DFT results

We ran HSE06 on a sheet of Cu2WS4 (+1% biaxial strain in its plane) and found that its calculated smallest direct gap is 2.750 eV. We ran PBEsol on HfGe3O8 (space group Cmmm) and found that its volume is 10 Å³/atom. We ran PBE on CrFeSeTe (space group P3m1) (remark: doubtful) and found that its density of states within about 0.2 eV of the Fermi level is 0.501 states/eV per atom and its spin polarisation near the Fermi level is 81.22 %. When BSbO4 (space group P6_422) is calculated with revTPSS (remark: doubtful), the hole mass (harmonic mean over directions) is 2.541 m_e. When YSbO4 (space group I4_1/amd) is calculated with PBEsol, the volume is 15 Å³/atom. We ran PBEsol on Ba2VNbO6 (space group P4/mmm) (uniaxial strain ε = +0.75% along [001]) and found that its volume is 13 Å³/atom. We ran LDA on Mg5S4Se (space group Imm2) and found that its hole mass (harmonic mean over directions) is 0.839 m_e. We ran PBE on MgZn5O6 (space group P-4m2) (uniaxial strain ε = +1.5% along [100]) and found that its calculated band gap is 1.0 eV. When In2Ga4ScAlSe12 (space group P1) is calculated with HSEsol, the calculated band gap is 1.3 eV. We ran PBE0 on InScN2 (space group P3m1) (uniaxial strain ε = -1% along [1-100]) and found that its calculated band gap is 3.2 eV. We ran PBEsol on CdHfBi2 (space group R-3m) (on the lattice of CdTiBi2) and found that its mean distance to the nearest neighbour is 2.978 Å and its mean distance from the Hf site to its 6 nearest neighbours is 2.952 Å. When HfZrTiN3 (space group C2/m) ((001)-plane biaxial strain: +1%) is calculated with TPSS, the density of states within about 0.4 eV of the Fermi level is 0.322 states/eV per atom. When Nb2WMo (space group Cmm2) is calculated with PET-MAD-S 1.6 (machine-learned potential), the lowest optical phonon at the zone centre (negative if imaginary) is 82.54 cm⁻¹. We ran MACE-MPA-0 (machine-learned potential) on KCo2In9 (space group P6/mmm) ((10-10)-plane biaxial strain: -1.5%) and found that its energy relative to the unstrained cell is 2.247 meV/atom and its mean in-plane stress, positive in tension is -1.002 GPa. We ran PBE+U on Cr3Co9O16 (space group C222) and found that its volume is 11 Å³/atom. We ran PBEsol on ZrMoN2 (space group P-3m1) (constrained to the TiMoN2 lattice) and found that its density of states within about 0.2 eV of the Fermi level is 0.298 states/eV per atom and its mean Fermi velocity is 3.923 10⁵ m/s. We ran SevenNet-l3i5+D3(BJ) (machine-learned potential) on AgBiO2 (space group P4mm) and found that its volume is 15 Å³/atom. When ZnIn2PbO6 (space group P-6m2) is calculated with PBE, the density of states within about 0.2 eV of the Fermi level is 0.230 states/eV per atom. When Ti5Al2C3 MAX phase is calculated with PBEsol, the volume is 13 Å³/atom. When cubic Ag2O is calculated with BLYP, the volume is 20 Å³/atom. Experimentally, it has a volume of 17.50 Å³/atom (diffraction). When CaY2CrO6 (space group R-3) ((0001)-plane biaxial strain: -2%) is calculated with BLYP, the net magnetic moment is 0.2 μB/atom. When Li2PtP2O7 (space group Imma) is calculated with PET-OMat-S (machine-learned potential), the shear modulus (Hill average) is 26.40 GPa, the Young's modulus (Hill average) is 63.17 GPa, the Poisson's ratio (Hill average) is 0.196, the longitudinal speed of sound in a polycrystal is 4.146 km/s, the transverse speed of sound in a polycrystal is 2.549 km/s and the elastic Debye temperature is 355.8 K. When AgP2 (space group P2_1/c) (+3% shear, axes [001] and [010]) is calculated with SevenNet-0 (machine-learned potential), the lowest optical phonon at the zone centre (negative if imaginary) is 37.73 cm⁻¹. When Cd4S2SeTe (space group P3m1) is calculated with r2SCAN, the volume is 29 Å³/atom. When CaHgH3F (space group Amm2) is calculated with PBE+D3(BJ), the density of states within about 0.2 eV of the Fermi level is 0.147 states/eV per atom. When Ta3NbC4 (space group P-1) (C2/m site ordering, fraction of unlike pairs = 42%) is calculated with PBE, the lattice constant a is 3.168 Å, the lattice constant b is 5.486 Å, the lattice constant c is 5.488 Å, the density is 12.63 g/cm³ and the mean distance to the nearest neighbour is 2.235 Å. When Al7As4Sb3 (space group R3m) ((0001)-plane biaxial strain: +1%) is calculated with PBE, the mean electron effective mass is 0.08 m_e. When CdZn3O4 (space group Cm) (P = 12 GPa) is calculated with PBE, the lattice constant a is 11.96 Å, the lattice constant b is 3.267 Å, the lattice constant c is 5.643 Å, the density is 6.264 g/cm³, the mean distance to the nearest neighbour is 1.973 Å and the shortest distance from Zn to its first shell of neighbours is 1.932 Å. We ran r2SCAN on Sc2InGa2N5 (space group R3m) and found that its volume is 11 Å³/atom. We ran PBEsol on Ni4N (space group Pm-3m) and found that its net magnetic moment is 0.3 μB/atom. When Sc3TlB (space group Pm-3m) (P = 6 GPa) is calculated with LDA, the volume is 18 Å³/atom. In experiments on Sc3TlB (Pm-3m) at ambient pressure, the volume is 18.47 Å³/atom (diffraction). We ran HSE06@PBE on InGa2AlO6 (space group Cm) (uniaxial strain ε = +1% along [010]) and found that its calculated band gap is 4.0 eV.